- PdCd in Pmma: GGA-PBEsol cell volume per atom 16.5 Å³/atom; vs experiment: PdCd (P4/mmm): volume 16.64 Å³/atom (diffraction)
- Ba2SrSnO in P4/mmm: SCAN+rVV10 cell volume per atom 30.4 Å³/atom
- MgAl2Se4 in I-42m: TM cell volume per atom 24.6 Å³/atom
- Pd3PtS8 in P-3m1: r2SCAN+D3(BJ) cell volume per atom 17.8 Å³/atom
- Fe2Rh6Al3Ga in I4mm: PET-OMat-S (machine-learned potential) cell volume per atom 13.6 Å³/atom
- KCd2AlS4 in I-42m: r2SCAN+rVV10+SOC cell volume per atom 23.8 Å³/atom
- Sn2Ge3SeTe4 in Imm2: r²SCAN cell volume per atom 29.2 Å³/atom
- K2LuInO4 in P2/m: GGA-PBEsol cell volume per atom 14.7 Å³/atom
- MgZnHg4Se4Te2 in Cm, at a pressure of 4 GPa: GGA-PBEsol cell volume per atom 27.0 Å³/atom
- alpha-cadmium diphosphide, under biaxial strain of +1.2% in the (001) plane: HSE cell volume per atom 23.8 Å³/atom; vs experiment: unstrained CdP2 (Pna21): volume 23.07 Å³/atom (diffraction)
- MgVO3 in Cmcm, -2% [001] uniaxial strain: GGA-PBEsol cell volume per atom 13.7 Å³/atom; vs experiment: unstrained MgVO3 (Cmmm): volume 13.88 Å³/atom (diffraction)
- Ir3Au in R-3m, under biaxial strain of +1% in the (0001) plane: r²SCAN cell volume per atom 15.2 Å³/atom